DFT results

Task: estimate the MACE-MPA-0 (machine-learned potential) result for zirconium(III) nitride (P6̄2m, No. 189).
Answer: volume per atom 13 Å³ per atom
Experimentally, ZrN (Fm-3m) has a volume of 11.99 Å³/atom (diffraction).

Q: What does PBEsol give for Cs₂TlVSe₄ (I4̄2m, No. 121) (at 2 GPa)?
A: The volume per atom is 31 Å³ per atom.

Q: What does PBEsol give for Pt₂SeS (Fmmm, No. 69) (-2.25% uniaxial strain along [100])?
A: The volume per atom is 20 Å³ per atom.

Task: estimate the r2SCAN+D3(BJ) result for Nb4TeSe (Imma).
Answer: volume per atom 20 Å³ per atom

Q: What does SevenNet-0 (machine-learned potential) give for WIrCuAl₃ (P2/m, No. 10) (remark: doubtful: it relaxed to a cell whose proportions differ from the given one's by over 8%)?
A: The volume per atom is 17 Å³ per atom.

Task: estimate the OFR2 result for KGeO₆I (P312, No. 149) (+1.2% uniaxial strain along [1-100]).
Answer: volume per atom 15 Å³ per atom

Q: What does MACE-MPA-0 (machine-learned potential) give for MgY₃C (Pm3̄m, No. 221)?
A: The volume per atom is 25 Å³ per atom.

Task: estimate the r2SCAN result for Heusler TiCo2Al (Fm-3m) (+2% uniaxial strain along [110]).
Answer: volume per atom 12 Å³ per atom